According to the study of doping limits (r2SCAN+rVV10, against HSE06's band edges), Hg2CdTe3 [Cc] has an n-type doping limit below the conduction band minimum of -0.42 eV and a p-type doping limit relative to the valence band maximum of -0.32 eV.
According to r2SCAN, cubic La3SiCl3 [#214] has a bulk modulus B of 32 GPa.
At the r2SCAN+rVV10 level, La2ZnSnBi3 [P-4m2] shows a D_calc of 8.64 g/cm3, an energy above the convex hull of competing phases of 47 meV atom⁻¹, a cohesive energy of 3.73 eV per atom and a DOS at the Fermi level of 0.40 per eV per atom.
At the r2SCAN+rVV10 level, hexagonal SnKSb [#186] shows a modulus of rigidity (G) of 16 GPa and an elastic modulus (E) of 40 GPa.
At the r2SCAN+rVV10 level, Ba2Ag2Te3 [C2/m] shows a cell volume per atom of 33.0 Å^3/atom.
At the r2SCAN level, monoclinic Pb2MgB2O6 [#15] shows a magnetic moment of 0.00 μB per atom.
According to HSEsol, triclinic Zn8Cd3BaTe12 [#1] has a theoretical energy gap including spin-orbit interaction of 1.40 eV, a D_calc of 5.72 g/cm3 and an energy above the convex hull of competing phases of 67 meV atom⁻¹.
According to r2SCAN, cubic SnAlPd [#216] has a D_calc of 7.16 g/cm3, an energy above the convex hull of competing phases of 132 meV atom⁻¹, a cohesive energy of 4.12 eV per atom and a DOS at the Fermi level of 0.31 per eV per atom.
At the r2SCAN+rVV10 level, orthorhombic MgBiCsSe3 [#63] shows a magnetic moment of 0.00 μB per atom.
At the r2SCAN level, hexagonal Fe2Ge [#189] shows an E_form of 0.04 eV per atom.
At the r2SCAN level, Pt3Cd2 [P4/m] shows a modulus of rigidity (G) of 52 GPa and an elastic modulus (E) of 143 GPa.
At the r2SCAN level, HfTi2N [P63/mmc] shows a cell volume per atom of 14.7 Å^3/atom.
At the r2SCAN level, the Mg interstitial (Mg_i) in monoclinic W2Sr3O9 [#15] shows a relaxation volume of one Mg interstitial of 26.4 Å^3 and a difference in total cell magnetic moment (with minus without one interstitial Mg atom) of 1.81 μB.
According to r2SCAN+rVV10, orthorhombic Zn2MgS3 [#43] has a magnetic moment of 0.00 μB per atom.
At the r2SCAN level, SrSiTeO6 [P312] shows a bulk modulus B of 122 GPa.
According to HSE06+D3, monoclinic ordered Hf0.5Zr0.5S3 [#6] has a cell volume per atom of 19.7 Å^3/atom.
At the r2SCAN+rVV10 level, the (101) surface of Sc2SbS [Pnma] shows a surface energy σ of 1.13 J m-2.
At the r2SCAN level, a (11-21)-oriented hexagonal OsZrGe surface [#189] shows a r2SCAN energy change on adsorption of H2O without dissociation of -1.01 eV.
According to r2SCAN, orthorhombic AlRh3Mn2 [#65] has a cell volume per atom of 13.7 Å^3/atom.
According to HSE06, orthorhombic AgNa3O2 [#72] has a theoretical smallest direct gap of 2.48 eV, a theoretical energy gap including spin-orbit interaction of 2.26 eV, a D_calc of 3.95 g/cm3 and an energy above the convex hull of competing phases of -19 meV atom⁻¹.
At the r2SCAN level, orthorhombic Cu3La [#62] shows an E_form of -0.14 eV per atom.
According to r2SCAN, high-BaSi2O5 has an E_form of -3.17 eV per atom. Experimentally, BaSi2O5 (Pnma) has a formation enthalpy of -2553 kJ/mol (298 K, calorimetry).
At the r2SCAN level, monoclinic Fe2Y2B2C [#12] shows a bulk modulus B of 133 GPa.
At the r2SCAN level, YTaN2 [R-3m] shows a bulk modulus B of 253 GPa.